DFT results

CaMn2O6Pr (P21/m)
functional: r²SCAN
remark: 4f moments left out
largest atomic moment: 2.99 μB
magnetisation: 0.74 T
size of the spin polarisation at Fermi level: 100 %
lead of parallel spins over the best other order: 23 meV per magnetic atom
measured: Pr0.5Ca0.5MnO3 (alloy, perovskite, Pnma): saturation moment per atom 0.68 μB (single crystal, in a saturating field, 1.4 K, field-induced ferromagnetic phase above 25 T, extrapolated to zero field; ground state antiferromagnetic, pulsed-field induction magnetization)

Rb3NiF6 (C2/m)
functional: r²SCAN+U
remark: the magnetic order is undecided
largest atomic moment: 0.91 μB
magnetisation: 0.00 T
lead of parallel spins over the best other order: 0.0 meV per magnetic atom

Ir2O9Sr3 (C2)
functional: r²SCAN
largest atomic moment: 0.93 μB
magnetisation: 0.00 T

AlBGe2Mn5 (Cmcm)
functional: r²SCAN
largest atomic moment: 2.88 μB
magnetisation: 1.41 T
size of the spin polarisation at Fermi level: 52 %
lead of parallel spins over the best other order: 17 meV per magnetic atom

Ba2Fe3O8Sr2 (I4/mmm)
functional: r²SCAN
largest atomic moment: 3.61 μB
magnetisation: 0.00 T
lead of parallel spins over the best other order: -184 meV per magnetic atom

EuSi2Zn2 (I4/mmm)
functional: r²SCAN
largest atomic moment: 6.81 μB
magnetisation: 0.89 T
size of the spin polarisation at Fermi level: 40 %
lead of parallel spins over the best other order: 13 meV per magnetic atom

SiThTi (P4/nmm)
functional: r²SCAN+rVV10
remark: the magnetic order is undecided
largest atomic moment: 0.49 μB
magnetisation: 0.08 T
size of the spin polarisation at Fermi level: 13 %
lead of parallel spins over the best other order: 2.2 meV per magnetic atom

Cr4O5(OH)3 (Pm)
functional: r²SCAN+U
largest atomic moment: 2.41 μB
magnetisation: 1.05 T
size of the spin polarisation at Fermi level: 100 %
lead of parallel spins over the best other order: 6.6 meV per magnetic atom

RbAgMnI4 (I-4)
functional: r²SCAN+U
largest atomic moment: 4.53 μB
magnetisation: 0.00 T
lead of parallel spins over the best other order: -1 meV per magnetic atom

Cr2F6Rb (P4122)
functional: r²SCAN+U
remark: the magnetic order is undecided
largest atomic moment: 3.08 μB
magnetisation: 0.57 T
lead of parallel spins over the best other order: 0.0 meV per magnetic atom

Ca2Ni5O8 (Immm)
functional: r²SCAN+U
largest atomic moment: 1.68 μB
size of the spin polarisation at Fermi level: 90 %
lead of parallel spins over the best other order: -50 meV per magnetic atom

H3KV (Pm-3m)
functional: GGA-PBE
largest atomic moment: 1.95 μB
magnetisation: 0.00 T
lead of parallel spins over the best other order: -146 meV per magnetic atom

CuGd2RbSe4 (Cmcm)
functional: r²SCAN
largest atomic moment: 6.98 μB
magnetisation: 0.00 T
lead of parallel spins over the best other order: -4 meV per magnetic atom

InMnY (P63/mmc)
functional: r²SCAN
largest atomic moment: 4.18 μB
magnetisation: 0.00 T
size of the spin polarisation at Fermi level: 0.0 %
lead of parallel spins over the best other order: -4 meV per magnetic atom

Cu2Gd (P6/mmm)
functional: GGA-PBE
largest atomic moment: 6.99 μB
magnetisation: 0.00 T
size of the spin polarisation at Fermi level: 0.0 %
lead of parallel spins over the best other order: -8 meV per magnetic atom

Cu3KO6Pt (R-3m)
functional: r²SCAN
remark: the magnetic order is undecided
largest atomic moment: 0.43 μB
magnetisation: 0.12 T
size of the spin polarisation at Fermi level: 100 %
lead of parallel spins over the best other order: 0.0 meV per magnetic atom

CoCl2·2H2O (Immm)
functional: GGA-PBE
largest atomic moment: 2.43 μB
magnetisation: 0.00 T
lead of parallel spins over the best other order: -5 meV per magnetic atom
measured: CoH4(ClO)2 (C2/m): ordered moment 3.3 μB (single crystal, for Co, neutron diffraction), saturation moment per atom 0.3333 μB (in a saturating field, 4 K, magnetization)

CrI2 (Pnnm)
functional: r²SCAN+U+rVV10
largest atomic moment: 3.76 μB
magnetisation: 0.46 T
lead of parallel spins over the best other order: 20.3 meV per magnetic atom
measured: CrI2 (Cmc21): ordered moment 2.95 μB (for Cr, 8 K, time-of-flight neutron powder diffraction)

BiFeO3 (P213)
functional: r²SCAN+U
largest atomic moment: 3.94 μB
magnetisation: 0.00 T
lead of parallel spins over the best other order: -134 meV per magnetic atom
measured: BiFeO3 (R3c): ordered moment 3.75 μB (for Fe), saturation magnetisation 0.03213 T (298 K, weak ferromagnetism of thin film, fields up to 10 kOe, VSM)

Au2C4FeN4 (C2/m)
functional: r²SCAN
largest atomic moment: 3.38 μB
magnetisation: 0.00 T
lead of parallel spins over the best other order: -73 meV per magnetic atom

Cl6FeLiTl2 (P-3m1)
functional: r²SCAN+U+rVV10
largest atomic moment: 4.05 μB
magnetisation: 0.00 T
lead of parallel spins over the best other order: -7 meV per magnetic atom

GdRh2SiB (I4mm)
functional: GGA-PBE
largest atomic moment: 6.94 μB
magnetisation: 0.00 T
size of the spin polarisation at Fermi level: 0.0 %
lead of parallel spins over the best other order: -7 meV per magnetic atom

Gd2P4Y3 (P-3m1)
functional: r²SCAN+rVV10
remark: the magnetic order is undecided
largest atomic moment: 7.29 μB
magnetisation: 0.00 T
size of the spin polarisation at Fermi level: 0.0 %
lead of parallel spins over the best other order: -1 meV per magnetic atom

Ba3O12Re2SrTi2 (P4/mmm)
functional: r²SCAN
largest atomic moment: 1.11 μB
magnetisation: 0.00 T
size of the spin polarisation at Fermi level: 0.0 %
lead of parallel spins over the best other order: -349 meV per magnetic atom